Simulation summary

[r²SCAN] Pd (Fm-3m), +2.4% uniaxial strain along [001], other dimensions held: density of states N(E) averaged over approximately EF ± 0.2 eV = 2.103 states/eV per atom, Fermi-surface average of vF = 2.844 10⁵ m/s, Drude ħω_p (rms average over x, y and z) = 7.110 eV, in-plane Drude plasma frequency = 7.105 eV, c-axis Drude plasma frequency = 7.120 eV, ρ × λ (directional average) = 4.462 10⁻¹⁶ Ω m² [lab value: unstrained Pd (Fm-3m): plasma energy 5.5 eV, plasma energy 6.5 eV (crystalline, Drude fit), plasma energy 5.67 eV (from infrared Drude fit, optical)]
[GGA-PBEsol] LiTiSe₂ (#164), using the LiTiS₂ cell parameters: density of states N(E) averaged over approximately EF ± 0.2 eV = 0.429 states/eV per atom, Fermi-surface average of vF = 4.559 10⁵ m/s, Drude ħω_p (rms average over x, y and z) = 4.168 eV, in-plane Drude plasma frequency = 4.654 eV, c-axis Drude plasma frequency = 2.965 eV, ρ × λ (directional average) = 13.97 10⁻¹⁶ Ω m²
[PBE+D3(BJ)] B2AlPSb2 (I-4m2): density of states N(E) averaged over approximately EF ± 0.2 eV = 0.237 states/eV per atom
[PW91] TiN (#225), using the TiC cell parameters: density of states N(E) averaged over approximately EF ± 0.2 eV = 0.467 states/eV per atom, Fermi-surface average of vF = 6.521 10⁵ m/s
[r2SCAN+rVV10] alpha-Sn (#227), +2.4% equibiaxial strain in (111), other strain components zero: density of states N(E) averaged over approximately EF ± 0.2 eV = 0.049 states/eV per atom, E_strain = 12.92 meV atom⁻¹, average in-plane stress (σxx + σyy)/2 (tensile > 0) = 2.310 GPa
[r2SCAN+SOC] TaVC₂ (#187): density of states N(E) averaged over approximately EF ± 0.2 eV = 0.538 states/eV per atom, Fermi-surface average of vF = 4.622 10⁵ m/s
[GGA-PBE] LaCdGe (P63/mmc), on the lattice of LaAuGe: density of states N(E) averaged over approximately EF ± 0.2 eV = 0.725 states/eV per atom
[r²SCAN] L10 NiCu (remark: doubtful): density of states N(E) averaged over approximately EF ± 0.2 eV = 1.044 states/eV per atom
[GGA-PBE] MgAlSi (P4/nmm): density of states N(E) averaged over approximately EF ± 0.2 eV = 0.376 states/eV per atom
[RPBE] delta-NbH₂, +2.4% uniaxial deformation along [001]: density of states N(E) averaged over approximately EF ± 0.2 eV = 0.335 states/eV per atom, Fermi-surface average of vF = 5.377 10⁵ m/s, Drude ħω_p (rms average over x, y and z) = 5.959 eV, in-plane Drude plasma frequency = 5.815 eV, c-axis Drude plasma frequency = 6.237 eV, ρ × λ (directional average) = 8.098 10⁻¹⁶ Ω m²
[r²SCAN] fcc Ir (Fm-3m), -1.5% biaxial strain in the (001) plane: density of states N(E) averaged over approximately EF ± 0.2 eV = 0.845 states/eV per atom, Fermi-surface average of vF = 8.476 10⁵ m/s, Drude ħω_p (rms average over x, y and z) = 11.05 eV, in-plane Drude plasma frequency = 10.96 eV, c-axis Drude plasma frequency = 11.21 eV, ρ × λ (directional average) = 3.653 10⁻¹⁶ Ω m² [lab value: Ir (Fm-3m): product of resistivity and mean free path 3.8 10⁻¹⁶ Ω m² (film, 295 K, by Fuchs' model, Fuchs-Sondheimer fit of resistivity against thickness)]
[r²SCAN] rock-salt ScAs (#225): density of states N(E) averaged over approximately EF ± 0.2 eV = 0.108 states/eV per atom